{"compound": "Ca3 N4 Sr1 Zn2", "space_group": "Amm2", "system": "biaxial ε∥ = +1.5%, (001) plane", "method": "r2SCAN", "calculated energy gap [eV]": 1.11}
{"compound": "gamma-Ge3N4", "space_group": "Fd-3m", "system": "+3% uniaxial strain along [001]", "method": "HSE06@PBE", "calculated energy gap [eV]": 3.07}
{"compound": "F3 Nb1 Rb1", "space_group": "Pm-3m", "method": "PBE+rVV10L", "remark": "doubtful: a missing or small moment may come from starting with too little spin, or none", "calculated energy gap [eV]": 0.00}
{"compound": "double perovskite Ba2YTaO6", "space_group": "Fm-3m", "system": "under 2.5 GPa pressure", "method": "HSE06", "calculated energy gap [eV]": 5.02, "measured": "Ba2YTaO6 (Fm-3m) at ambient pressure: band gap 4.6 eV (powder, diffuse reflectance)"}
{"compound": "berlinite (AlPO4)", "space_group": "P3_121", "system": "biaxial ε∥ = +0.8%, (0001) plane", "method": "PBE0@PBE", "calculated energy gap [eV]": 8.34, "measured": "unstrained AlPO4 (phase not stated): optical gap 8.1 eV"}
{"compound": "As3 Ga5 In1 P3", "space_group": "P3m1", "method": "GW (G₀W₀@PBE)", "calculated energy gap [eV]": 1.21}
{"compound": "Nb1 O5 Ta1", "space_group": "P2/m", "method": "HSE06@PBE", "calculated energy gap [eV]": 4.48}
{"compound": "C1 Ge1 Si2", "space_group": "P-4m2", "system": "uniaxial [100] strain of -3%", "method": "PBE", "calculated energy gap [eV]": 0.00}
{"compound": "Ge8SSe7", "space_group": "Pm", "system": "+3.6% shear strain between [010] and [100]", "method": "PBE0@PBE", "calculated energy gap [eV]": 1.74}
{"compound": "Al1 In1 N4 Sc2", "space_group": "Cmmm", "system": "uniaxial [100] strain of +2%", "method": "PBE", "calculated energy gap [eV]": 0.86}
{"compound": "C5 Hf5 O2", "space_group": "C2/m", "method": "WC", "calculated energy gap [eV]": 0.00}
{"compound": "hexagonal La2O3", "space_group": "P-3m1", "system": "biaxial ε∥ = +3%, (0001) plane", "method": "GW (G₀W₀@PBE)", "calculated energy gap [eV]": 4.81, "measured": "unstrained La2O3 (P-3m1): band gap 5.4 eV"}
{"compound": "Al1 B1 N2", "space_group": "P-4m2", "method": "HSE06", "calculated energy gap [eV]": 4.40}
{"compound": "Pt1 Te2", "system": "nanosheet", "method": "WC", "calculated energy gap [eV]": 0.73}
{"compound": "Al1 As3 Ga2", "space_group": "Imm2", "system": "biaxial ε∥ = -1%, (001) plane", "method": "HSE06@PBE", "calculated energy gap [eV]": 1.78}
{"compound": "orthorhombic tridymite (SiO2)", "space_group": "C222_1", "system": "uniaxial [010] strain of +2%", "method": "r2SCAN", "calculated energy gap [eV]": 6.06, "measured": "unstrained SiO2 (amorphous, fused silica): band gap 8.9 eV"}
{"compound": "KSnI2Br", "space_group": "Amm2", "system": "at 3 GPa", "method": "LAK", "calculated energy gap [eV]": 0.00}
{"compound": "InBSb2", "space_group": "R3m", "system": "at 4.5 GPa", "method": "optB88-vdW", "calculated energy gap [eV]": 0.00}
{"compound": "Bi2 Mg2 Sr1", "space_group": "P-3m1", "system": "cell parameters taken from CaMg2Bi2", "method": "TPSS", "calculated energy gap [eV]": 0.70}
{"compound": "Be5 Hg1 Te6", "space_group": "Cm", "method": "HSE06@PBE", "calculated energy gap [eV]": 2.39}
{"compound": "Ga2 N5 Sc3", "space_group": "C2/m", "system": "biaxial ε∥ = -0.75%, (001) plane", "method": "WC", "calculated energy gap [eV]": 1.06}
{"compound": "Be1 S2 Zn1", "space_group": "P3m1", "method": "GW (G₀W₀@PBE)", "calculated energy gap [eV]": 4.41}
{"compound": "α-cristobalite GeO2", "space_group": "P4_12_12", "system": "biaxial ε∥ = +2.4%, (001) plane", "method": "HSE06@PBE", "calculated energy gap [eV]": 5.27, "measured": "unstrained GeO2 (rutile, P42/mnm): band gap 4.68 eV"}
{"compound": "Mg2 O3 Zn1", "space_group": "I4/mmm", "system": "uniaxial [100] strain of +1.6%", "method": "GW (G₀W₀@PBE)", "calculated energy gap [eV]": 4.31}